AgInCl4 in I-4 was studied in DFT (r2SCAN), where its volume per atom equals 30 A^3/atom.
Cu4AgIn in Cmmm was studied in MACE-MPA-0 (machine-learned potential), where its volume per atom equals 15 A^3/atom.
Y6Sb3Te2Se in C2/m was studied in OFR2, where its volume per atom equals 28 A^3/atom.
Within PET-OMat-S (machine-learned potential), LaMg6Al2 in P4/mmm is found to have a volume per atom of 24 A^3/atom.
Within PET-OMAD-S (machine-learned potential), Sc4Zn3AgSn4 in Imm2 is found to have a volume per atom of 20 A^3/atom.
Within AM05, LaYPtRh in Amm2 is found to have a volume per atom of 22 A^3/atom.
SrMgO2 in P4/nmm was studied in hybrid DFT (HSE06), where its volume per atom equals 14 A^3/atom.
Co4Ti3Fe in Im-3m was studied in PET-OMat-S (machine-learned potential), where its volume per atom equals 13 A^3/atom.
Within r2SCAN+SOC, PtGeTe in Pmn21 is found to have a volume per atom of 22 A^3/atom.
Ru2AgNi in P4mm was studied in DFT (r2SCAN), where its volume per atom equals 14 A^3/atom.
PtS2 in P63mc was studied in r2SCAN+D3(BJ), where its volume per atom equals 19 A^3/atom. In experiments on PtS2 (P-3m1), the volume is 18.26 Å³/atom (diffraction).
Sr2InBiO6 in C2/m was studied in DFT (r2SCAN), where its volume per atom equals 14 A^3/atom.
W2Nb2Ge3Si5 in P4mm was studied in r2SCAN+rVV10, where its volume per atom equals 15 A^3/atom.
ZrIrZnIn in F-43m was studied in optB88-vdW, where its volume per atom equals 18 A^3/atom.
Na2Ga2OSe3 in C2 was studied in DFT-PBEsol, where its volume per atom equals 22 A^3/atom.
Sc2RuMg in P4/mmm (at 1.5 GPa) was studied in DFT (r2SCAN), where its volume per atom equals 20 A^3/atom.
Within DFT (r2SCAN), ordered Si0.5Ge0.5 in P-6m2 is found to have a volume per atom of 21 A^3/atom.
ordered Mg0.75Hg0.25Te in P-43m (-1.5% [001] uniaxial strain) was studied in DFT-PBEsol, where its volume per atom equals 34 A^3/atom.
PtGe in P213 was studied in hybrid DFT (HSE06), where its volume per atom equals 16 A^3/atom. Measurements on PtGe (Pnma) find a volume of 16.08 Å³/atom (diffraction).
Within hybrid DFT (HSE06), TiCuZnIn in Pmmm (remark: doubtful: it relaxed to a cell whose proportions differ from the given one's by over 8%) is found to have a volume per atom of 16 A^3/atom.
Within DFT (r2SCAN), BaPdNiSi in R3m is found to have a volume per atom of 21 A^3/atom.
Ca2BiCl in R-3m was studied in hybrid DFT (HSE06), where its volume per atom equals 32 A^3/atom.
Within SevenNet-0 (machine-learned potential), CdGa2O4 in P-42m is found to have a volume per atom of 15 A^3/atom.
ordered W0.5Mo0.5Si in P21/m was studied in hybrid DFT (HSE06), where its volume per atom equals 14 A^3/atom.